DFT results

crystal  symmetry  case  method  remark  calculated band gap [eV]  measured
Al3Mo5  Imm2  -  r2SCAN  -  0.00  -
Mg3Y2Co2  Cmmm  +3.6% shear, axes [100] and [010]  HSE06  -  0.00  -
YNi2Ga  P6_3/mmc  under biaxial strain of -4.5% in the (0001) plane  HSE06  -  0.00  -
C12H4At4Se2S4  P-1  -  HSE06  -  0.00  -
Bi4As2Se3  P-3m1  -1.5% uniaxial strain along [1-100]  r2SCANh  -  0.94  -
AuCu2Al3  P4/mmm  -  HSE06  -  0.00  -
Ca2PbO4  I4/mmm  using the Ca2ZrO4 cell parameters  PBEsol  -  1.64  Ca2PbO4 (Pbam): optical gap 2.94 eV (from a Tauc plot, at an unstated temperature, by diffuse reflectance, on a powder)
NbPdSi  Pnma  +2.4% biaxial strain in the (010) plane, other dimensions held  HSE06  -  0.00  -
Co3Au3Sn2  Pm  +2% uniaxial strain along [010], other dimensions held  HSE12s  -  0.00  -
Sc5Ag4In  P4/mmm  under biaxial strain of +2.25% in the (001) plane  HSE06  -  0.00  -
SnBr2  Pnma  uniaxial strain ε = -1.5% along [001]  HSE06  -  3.12  unstrained SnBr2 (Pnma): band gap 3.4 eV
Ru3ZnSi2  P4/mmm  at 6 GPa  MS-PBEl  -  0.00  -
RbBr3  R-3m  using the KBr3 cell parameters  PBEsol  -  2.00  -
Sc3VCo4  R-3m  -  PBEsol+DMFT  -  0.00  -
1T-NbS2  P-3m1  uniaxial strain ε = +2% along [11-20]  TPSS  -  0.00  unstrained NbS2 (phase not stated): band gap 0 eV (a metal, no gap)
WOs3  Pmmn  -  HSE06  -  0.00  -
InGaAl8As4P6  Pm  under biaxial strain of +0.75% in the (001) plane  r2SCAN50  -  4.28  -
SbNS2Cl6  Immm  at 6 GPa  HSE06+D3  -  2.20  -
NbW2AlC2  P6_3/mmc  using the ZrW2AlC2 cell parameters  PBEsol  -  0.00  -
Ca3Sn2GeF18  R32  on the lattice of Sr3Sn2GeF18  r2SCAN  -  6.03  -
AgC5N6H3  P2_1/c  uniaxial strain ∥ [001]: +2.4%, transverse dimensions constant  HSE06  -  2.89  -
Ni8N  Fm-3m  +1.5% uniaxial strain along [001]  LDA  -  0.00  -
TaB  Fm-3m  -  HSE06  -  0.00  TaB (Cmcm): band gap 0 eV (a metal, no gap)
HfZr2SiC4  P3m1  at p = 10 GPa  DD-RSH-CAM  -  1.21  -
Ta2Co2Al  P4/mbm  -  LDA  -  0.00  -
Ga3Sn5  Pmmm  -  PBEsol+D3(BJ)  -  0.00  -
Bi2Sb2STe5  P2/m  +0.5% biaxial strain in the (001) plane  HSE06+D3  -  0.44  -
Sr2Cu2O5  Pbam  -  HSEsol  doubtful  0.46  -
ScAg2GaS4  C2  chemically ordered, I-4  HSE06  -  2.98  -
ReFe2Si3  Cmmm  using the MnFe2Si3 cell parameters  PBEsol+DMFT  -  0.00  -
CoPdNi2Si4  Pm  under biaxial strain of -3% in the (001) plane  r2SCAN  -  0.00  -
Sc3Pd4Zn2  C2/m  -  HISS+SOC  -  0.00  -